ZnCd3O4 (space group P-43m) by SevenNet-0 (machine-learned potential) -> shear modulus (Hill average) 23.36 GPa, Young's modulus (Hill average) 65.11 GPa, energy of mixing from ZnO and CdO in the F-43m structure 9.035 meV/atom, Poisson's ratio (Hill average) 0.394, longitudinal speed of sound in a polycrystal 4.656 km/s, transverse speed of sound in a polycrystal 1.950 km/s
Nb2Ta3HfN6 (space group Cm, monoclinic) by SevenNet-0 (machine-learned potential) -> shear modulus (Hill average) 102.1 GPa, Young's modulus (Hill average) 275.7 GPa, highest zone-centre vibration of the computed cell 605.3 cm⁻¹
Hg4CdS5 (space group I-4m2, tetragonal) by MACE-MPA-0 (machine-learned potential) -> shear modulus (Hill average) 14.98 GPa, Young's modulus (Hill average) 40.77 GPa, elastic constant C11 75.74 GPa, elastic constant C12 27.55 GPa, elastic constant C13 43.91 GPa, elastic constant C33 58.19 GPa
Cr3VTe6 (space group R-3, rhombohedral) by PET-OMat-S (machine-learned potential) -> shear modulus (Hill average) 32.23 GPa, Young's modulus (Hill average) 78.09 GPa, elastic constant C11 85.85 GPa, elastic constant C12 25.44 GPa, elastic constant C13 27.85 GPa, elastic constant C33 72.50 GPa
NbTa2Ge4Si2 (space group C222, orthorhombic) by PET-OMat-S (machine-learned potential) -> shear modulus (Hill average) 104.5 GPa, Young's modulus (Hill average) 257.4 GPa
MgZn3Sn2O8 (space group R-3m) by r2SCAN+D3(BJ)-ATM -> shear modulus (Hill average) 57.99 GPa, Young's modulus (Hill average) 156.5 GPa, energy of mixing from Zn2SnO4 and Mg2SnO4 in the Fd-3m structure -0.607 meV/atom, Poisson's ratio (Hill average) 0.349, longitudinal speed of sound in a polycrystal 6.403 km/s, transverse speed of sound in a polycrystal 3.082 km/s
Al8As3PSb4 (space group R3m, rhombohedral) by MACE-MPA-0 (machine-learned potential) -> shear modulus (Hill average) 28.24 GPa, Young's modulus (Hill average) 73.64 GPa, elastic constant C11 104.4 GPa, elastic constant C12 41.35 GPa, elastic constant C13 38.79 GPa, elastic constant C33 116.4 GPa
Zn2CdMgSe3S (space group Cm, monoclinic) by PET-OMat-S (machine-learned potential) -> shear modulus (Hill average) 21.02 GPa, Young's modulus (Hill average) 55.53 GPa, highest zone-centre vibration of the computed cell 321.6 cm⁻¹, energy of mixing from MgCdZn2Se4 and MgCdZn2S4 in the Cm structure -6.118 meV/atom
ZnCd2MgTeS3 (space group P1, triclinic) by PET-OMat-S (machine-learned potential) -> shear modulus (Hill average) 19.24 GPa, Young's modulus (Hill average) 51.20 GPa, highest zone-centre vibration of the computed cell 323.2 cm⁻¹, energy of mixing from MgCd2ZnTe4 and MgCd2ZnS4 in the I-4 structure 26.23 meV/atom, Poisson's ratio (Hill average) 0.330, longitudinal speed of sound in a polycrystal 4.208 km/s
W2Mo2S7Se (space group Pm) by PET-OMAD-S+D3(BJ) (machine-learned potential) -> shear modulus (Hill average) 52.44 GPa, Young's modulus (Hill average) 129.0 GPa, Poisson's ratio (Hill average) 0.230
In5PAs2Sb2 (space group R3m, rhombohedral) by DFT-PBE -> shear modulus (Hill average) 16.27 GPa, Young's modulus (Hill average) 43.45 GPa, elastic constant C11 65.05 GPa, elastic constant C12 41.23 GPa, elastic constant C13 24.51 GPa, elastic constant C33 86.09 GPa
TaNbN2 (space group P321) by MACE-MPA-0 (machine-learned potential) -> shear modulus (Hill average) 96.57 GPa, Young's modulus (Hill average) 265.6 GPa, highest zone-centre vibration of the computed cell 541.0 cm⁻¹, energy of mixing from TaN and NbN in the P-62m structure -6.464 meV/atom
Pb4TeSe3 (space group Pm-3m) by GFN1-xTB (tight binding) -> shear modulus (Hill average) 49.20 GPa, Young's modulus (Hill average) 126.3 GPa, energy of mixing from PbSe and PbTe in the Fm-3m structure 33.24 meV/atom, Poisson's ratio (Hill average) 0.284, longitudinal speed of sound in a polycrystal 4.232 km/s, transverse speed of sound in a polycrystal 2.324 km/s
GaInScZr3 (space group P3m1, trigonal) by MACE-MPA-0 (machine-learned potential) -> shear modulus (Hill average) 45.88 GPa, Young's modulus (Hill average) 118.2 GPa, highest zone-centre vibration of the computed cell 211.5 cm⁻¹, energy of mixing from Sc4InGa and Zr4InGa in the P-6m2 structure 25.72 meV/atom
Al2Sc3YN6 (space group Pm, monoclinic) by PET-MAD-S 1.6 (machine-learned potential) -> shear modulus (Hill average) 95.88 GPa, Young's modulus (Hill average) 234.9 GPa, highest zone-centre vibration of the computed cell 751.0 cm⁻¹, energy of mixing from YSc5N6 and YAl5N6 in the P2/m structure 77.02 meV/atom, Poisson's ratio (Hill average) 0.225, longitudinal speed of sound in a polycrystal 7.898 km/s
PbSr2BaO (space group P4/mmm, tetragonal) by DFT-PBE (remark: doubtful) -> shear modulus (Hill average) 29.10 GPa, Young's modulus (Hill average) 69.75 GPa, Poisson's ratio (Hill average) 0.199, longitudinal speed of sound in a polycrystal 3.614 km/s, transverse speed of sound in a polycrystal 2.216 km/s, elastic Debye temperature 234.3 K
Pb4TeS3 (space group Pm-3m, cubic) by DFT (LDA) (remark: doubtful) -> shear modulus (Hill average) 34.08 GPa, Young's modulus (Hill average) 86.20 GPa, Poisson's ratio (Hill average) 0.265, longitudinal speed of sound in a polycrystal 3.594 km/s, transverse speed of sound in a polycrystal 2.034 km/s, elastic Debye temperature 225.8 K
TaRbCs2O8 (space group I-42m, tetragonal) by MACE-MPA-0 (machine-learned potential) -> shear modulus (Hill average) 14.30 GPa, Young's modulus (Hill average) 37.57 GPa, elastic constant C11 60.53 GPa, elastic constant C12 17.41 GPa, elastic constant C13 22.90 GPa, elastic constant C33 54.42 GPa
cubic aluminum antimonide by MACE-MPA-0 (machine-learned potential) -> shear modulus (Hill average) 25.00 GPa, Young's modulus (Hill average) 64.91 GPa, elastic constant C11 76.26 GPa, elastic constant C12 42.34 GPa, elastic constant C44 32.43 GPa; vs measured: shear modulus = 32.5 GPa (isotropic average), Young's modulus = 83 GPa (polycrystal, 298 K), C11 = 89.39 GPa (sphalerite, 300 K, ultrasonic wave propagation), C12 = 44.27 GPa (single crystal, 300 K), C44 = 41 GPa
Mo2W3Nb2 (space group C2/m, monoclinic) by PET-OMat-S (machine-learned potential) -> shear modulus (Hill average) 94.96 GPa, Young's modulus (Hill average) 252.4 GPa, Poisson's ratio (Hill average) 0.329, longitudinal speed of sound in a polycrystal 5.295 km/s, transverse speed of sound in a polycrystal 2.672 km/s, elastic Debye temperature 349.9 K
ScYN2 (space group P4/mmm, tetragonal) by DFT-PBE -> shear modulus (Hill average) 132.8 GPa, Young's modulus (Hill average) 317.5 GPa, elastic constant C11 351.7 GPa, elastic constant C12 78.02 GPa, elastic constant C13 89.59 GPa, elastic constant C33 345.7 GPa
FeNi2LiAl2 (space group Pm) by MACE-MPA-0 (machine-learned potential) -> shear modulus (Hill average) 50.03 GPa, Young's modulus (Hill average) 130.0 GPa, highest zone-centre vibration of the computed cell 467.0 cm⁻¹
Bi2SSeTe (space group R3m, rhombohedral) by PBE+D3(BJ) -> shear modulus (Hill average) 24.25 GPa, Young's modulus (Hill average) 60.27 GPa, elastic constant C11 87.43 GPa, elastic constant C12 22.84 GPa, elastic constant C13 25.37 GPa
MoTiGe2Si2 (space group F222, orthorhombic) by SevenNet-0 (machine-learned potential) -> shear modulus (Hill average) 45.07 GPa, Young's modulus (Hill average) 123.5 GPa, Poisson's ratio (Hill average) 0.370, longitudinal speed of sound in a polycrystal 5.856 km/s, transverse speed of sound in a polycrystal 2.656 km/s, elastic Debye temperature 361.9 K
cubic perovskite potassium manganese fluoride by DFT-PBEsol -> shear modulus (Hill average) 28.22 GPa, Young's modulus (Hill average) 74.90 GPa, elastic constant C11 128.8 GPa, elastic constant C12 44.03 GPa, elastic constant C44 21.37 GPa, largest spin moment on one atom 4.584 μB; vs measured: shear modulus = 30.96 GPa (cubic perovskite, 298 K, Hill average of single-crystal elastic constants, ultrasonic pulse), C11 = 115.3 GPa (perovskite, 293 K, sound velocity), C12 = 39.7 GPa (perovskite, 293 K, sound velocity), C44 = 25.6 GPa (cubic, single crystal, Brillouin scattering), ordered moment = 5.1 μB (perovskite, for Mn, neutron diffraction)
SnGeSiN4 (space group P21/m, monoclinic) by SevenNet-l3i5 (machine-learned potential) -> shear modulus (Hill average) 55.52 GPa, Young's modulus (Hill average) 149.4 GPa, Poisson's ratio (Hill average) 0.345, Vickers hardness (empirical estimate) 8.383 GPa, longitudinal speed of sound in a polycrystal 6.947 km/s, transverse speed of sound in a polycrystal 3.378 km/s
Sc2PCl3 (space group P4/mmm, tetragonal) by DFT-PBE -> shear modulus (Hill average) 36.08 GPa, Young's modulus (Hill average) 90.69 GPa, elastic constant C11 138.3 GPa, elastic constant C12 25.67 GPa, elastic constant C13 11.49 GPa, elastic constant C33 187.6 GPa
WMo2Si6 (space group C222) by DFT-PBEsol -> shear modulus (Hill average) 159.2 GPa, Young's modulus (Hill average) 386.8 GPa, Poisson's ratio (Hill average) 0.215, longitudinal speed of sound in a polycrystal 7.612 km/s, transverse speed of sound in a polycrystal 4.587 km/s, elastic Debye temperature 637.8 K
NiFeMn (space group P3m1, trigonal) by MEAM (force field) -> shear modulus (Hill average) 55.25 GPa, Young's modulus (Hill average) 149.1 GPa, elastic constant C11 262.0 GPa, elastic constant C12 126.6 GPa, elastic constant C13 109.4 GPa, elastic constant C33 263.9 GPa; vs measured: NiFeMn (alloy, Fm-3m): shear modulus = 76.1 GPa (293 K)
NiAl3 (space group Pm-3m, cubic) by EAM (force field) -> shear modulus (Hill average) 67.56 GPa, Young's modulus (Hill average) 175.0 GPa, energy of mixing from Ni and Al in the Fm-3m structure -260.6 meV/atom, Poisson's ratio (Hill average) 0.295, longitudinal speed of sound in a polycrystal 7.423 km/s, transverse speed of sound in a polycrystal 4.001 km/s; vs measured: NiAl3 (Pnma): Young's modulus = 138 GPa (single crystal, whisker, along its axis, median)
PdCoFe2 (space group P4/mmm, tetragonal) by SevenNet-l3i5 (machine-learned potential) (remark: doubtful: it relaxed to a cell whose proportions differ from the given one's by over 8%) -> shear modulus (Hill average) 60.26 GPa, Young's modulus (Hill average) 159.2 GPa, elastic constant C11 263.8 GPa, elastic constant C12 36.43 GPa, elastic constant C13 133.9 GPa, elastic constant C33 203.2 GPa
CdZnAlGa3O8 (space group Cm) by MACE-MPA-0 (machine-learned potential) -> shear modulus (Hill average) 71.02 GPa, Young's modulus (Hill average) 187.4 GPa, highest zone-centre vibration of the computed cell 667.2 cm⁻¹, energy of mixing from CdZnGa4O8 and CdZnAl4O8 in the C2/m structure 8.243 meV/atom